DFT results

Formula  Space group  Method  Result  lab value
α-rhodium sesquioxide  -  r²SCAN+D4  unit-cell edge length a 5.127 Å; unit cell dimension c 13.832 Å  a = 5.127 Å (I, corundum, 298 K)
strontium nitrate (Sr(NO3)2)  Pa-3, #205  r²SCAN+D3  unit-cell edge length a 7.727 Å  a = 7.83 Å (G2_1 type, cubic)
Ag2GeS3  Cmc21, #36  BLYP  unit-cell edge length a 12.300 Å; b 7.209 Å; unit cell dimension c 6.704 Å  a = 11.791, b = 7.079, c = 6.344 Å (diffraction, on the paper's own axes)
BaV6O11  P63/mmc, #194  MS2  unit-cell edge length a 5.815 Å; unit cell dimension c 13.279 Å  -
sodium hexatitanate (Na2Ti6O13)  C2/m, #12  r²SCAN0  unit-cell edge length a 15.028 Å; b 3.705 Å; unit cell dimension c 9.132 Å; lattice angle β 98.95 degrees  -
calcium magnesium silicide (CaMgSi)  Pnma, #62  r²SCAN+D3  unit-cell edge length a 7.418 Å; b 4.401 Å; unit cell dimension c 8.205 Å  a = 7.482, b = 4.432, c = 8.313 Å (on the paper's own axes)
RbBa2P5O15  Pc, #7  MS2  unit-cell edge length a 8.719 Å; b 7.337 Å; unit cell dimension c 13.947 Å; lattice angle β 128.56 degrees  -
wurtzite CdSe  P63mc  r2SCAN  unit-cell edge length a 4.343 Å; unit cell dimension c 7.075 Å  a = 4.309 Å (wurtzite, table headed low temperature)
bowieite (rhodium sesquisulfide)  -  r²SCAN+D4  unit-cell edge length a 8.480 Å; b 5.985 Å; unit cell dimension c 6.141 Å  a = 8.462, b = 5.985, c = 6.138 Å (diffraction, on the paper's own axes)
GaMo4S8  F-43m  HSE06  unit-cell edge length a 9.738 Å  a = 9.74 Å (diffraction)
phenakite (beryllium silicate)  -  vdW-DF2  unit-cell edge length a 12.661 Å; unit cell dimension c 8.393 Å  a = 12.472, c = 8.253 Å
LiSn2As2  R-3m, #166  r²SCAN+D4  unit-cell edge length a 3.987 Å; unit cell dimension c 25.408 Å  -
omeiite (OsAs2)  Pnnm, #58  r²SCAN0  unit-cell edge length a 5.379 Å; b 6.169 Å; unit cell dimension c 3.007 Å  a = 5.406, b = 6.175, c = 2.994 Å (298 K, diffraction, on the paper's own axes)
PtHg  P4/mmm, #123  HSE06+D3  unit-cell edge length a 2.953 Å; unit cell dimension c 3.834 Å  a = 2.971, c = 3.825 Å (diffraction)
monoclinic copper germanium sulfide  Cc, #9  r²SCANh  unit-cell edge length a 6.421 Å; b 11.234 Å; unit cell dimension c 6.422 Å; lattice angle β 108.77 degrees  a = 5.3 Å (on the paper's own axes)
α′-NaV2O5  -  r²SCAN+U  unit-cell edge length a 3.592 Å; b 11.261 Å; unit cell dimension c 4.811 Å  a = 11.316, b = 3.611, c = 4.797 Å (alpha' high-temperature orthorhombic, 300 K, X-ray diffraction, on the paper's own axes)